DFT results

Crystal & Space group & Case & Method & Remark & Result & measured \\
\hline
MgCu2Ga & P4/mmm, #123 & - & SOGGA & - & lowest optical-branch frequency at the BZ center (negative for an imaginary mode) 94.16 cm⁻¹ & - \\
LiVCoAl & F-43m & - & HSE06 & - & theoretical bandgap energy 0.9 eV & - \\
La3TaO7 & C222_1, #20 & - & evGW0@r2SCAN & - & theoretical minimum direct band gap 6.043 eV & La3TaO7 (orthorhombic weberite, Cmcm): band gap 4.6 eV \\
LiZn2GaSe4 & I-42m & - & MACE-MPA-0 (machine-learned potential) & - & heat of formation -0.8 eV/atom & - \\
Fr2CuBr5 & P4/mmm, #123 & - & PBEsol & - & volume 36 A^3/atom & - \\
Ga2BP3 & P3m1, #156 & - & PET-OMat-S (machine-learned potential) & - & volume 18 A^3/atom & - \\
Sn6Si3Ge & R3m, #160 & - & HSE06 & - & theoretical minimum direct band gap 0.162 eV & - \\
Ca8SnGeP2 & I4/mmm & at 3 GPa & HSE06 & - & lowest optical-branch frequency at the BZ center (negative for an imaginary mode) 76.56 cm⁻¹ & - \\
SrBi2O6 & P-31m, #162 & - & PBEsol+D3(BJ) & - & heat of formation -1.4 eV/atom & - \\
TiMoSi3C5 & P3m1, #156 & - & MS2 & doubtful: it includes the strain energy of another functional's geometry & heat of formation 0.1 eV/atom & - \\
lead hafnate & Ima2, #46 & - & GW (G0W0@r2SCAN) & - & theoretical minimum direct band gap 3.021 eV & PbHfO3 (perovskite, Pbam): band gap 3.4 eV (optical measurement) \\
Hf3ZrN2S2 & P3m1 & - & MACE-MPA-0 (machine-learned potential) & - & C44 87.66 GPa; Poisson's ratio (Hill) 0.274; longitudinal sound velocity vl (polycrystalline) 5.243 km s⁻¹; polycrystalline shear wave velocity 2.924 km s⁻¹; Debye temperature from elastic constants 395.5 K & - \\
MgBeCu2F8 & P-1, #2 & - & SevenNet-l3i5 (machine-learned potential) & - & Debye temperature from elastic constants 446.7 K & - \\
MgCdHg4Te6 & P3m1, #156 & biaxially strained by +1.5% in the (0001) plane, cell otherwise fixed & r2SCAN & - & lowest optical-branch frequency at the BZ center (negative for an imaginary mode) 15.27 cm⁻¹ & - \\
Zn3HgS4 & P-43m & - & PET-OMat-S (machine-learned potential) & - & orientation-averaged phonon thermal conductivity at 300 K 4.705 W/mK; isotopically pure lattice thermal conductivity κ_pure at 300 K, averaged over x, y and z 4.849 W/mK & - \\
HgMn3S2Te2 & Cm, #8 & - & PBEsol & doubtful: the gap is so narrow that the bands may be crossed or inverted & theoretical bandgap energy 0.1 eV & - \\
OI2 & I4_1/amd, #141 & - & LDA & doubtful & lowest optical-branch frequency at the BZ center (negative for an imaginary mode) 39.29 cm⁻¹ & - \\
Si3C & P3m1, #156 & under 5 GPa & SCAN & - & volume 14 A^3/atom & - \\
Ag3AlB8 & P6/mmm, #191 & constrained to the Mg3AlB8 lattice & r2SCAN+rVV10 & - & density of electronic states g(E) within roughly 0.4 eV on either side of the Fermi level 0.221 states/eV per atom & - \\
Ba5SrO2S4 & C2/m, #12 & - & r2SCAN & - & heat of formation -2.5 eV/atom & - \\
MoSiC2 & P3m1, #156 & - & MS1 & - & volume 12 A^3/atom & - \\
Ge5Si3 & Cm & - & Tersoff (force field) & without LO-TO splitting & maximum zone-center phonon frequency (no LO-TO splitting) 443 cm⁻¹ & - \\
InAlTe3 & C2/m, #12 & - & HSE06+D3(BJ) & - & theoretical bandgap energy 0.5 eV & - \\
magnesium orthogermanate & Imma, #74 & uniaxial strain ∥ [001]: -1% & rigid-ion Morse (force field) & - & volume 11 A^3/atom & unstrained Mg2GeO4 (Fd-3m): volume 10.01 Å³/atom (diffraction) \\
MgIn2SnO6 & P-3m1, #164 & - & HSE06+D3(BJ) & - & theoretical bandgap energy 1.4 eV & - \\
C2BiSbO6 & R3m, #160 & - & LDA & - & heat of formation -1.4 eV/atom & - \\
TiAl2 & P6_222, #180 & - & HSE06 & without LO-TO splitting & maximum zone-center phonon frequency (no LO-TO splitting) 360 cm⁻¹ & - \\
GaAlSb2 & R3m & at 2 GPa & HSE06 & - & theoretical bandgap energy 1.1 eV & - \\
Cs2MgPbS4 & I-42m, #121 & - & PBEsol & - & hole conductivity effective mass (directional harmonic mean) 0.707 m_0; arithmetic mean of the Voigt and Reuss shear moduli 11.94 GPa; Hill Young's modulus EH 30.53 GPa; C11 41.77 GPa; C12 8.92 GPa & - \\
InBNP & R3m & - & PET-OMAD-S (machine-learned potential) & - & heat of formation -0.2 eV/atom & - \\
Sr2SeTe & R-3m & - & PET-OMAD-S (machine-learned potential) & - & arithmetic mean of the Voigt and Reuss shear moduli 23.48 GPa; Hill Young's modulus EH 57.56 GPa; C11 63.80 GPa; C12 16.16 GPa; C13 24.28 GPa; C33 57.90 GPa & - \\
MgIn2TiO6 & R3, #146 & - & BEEF-vdW & - & theoretical minimum direct band gap 2.617 eV & - \\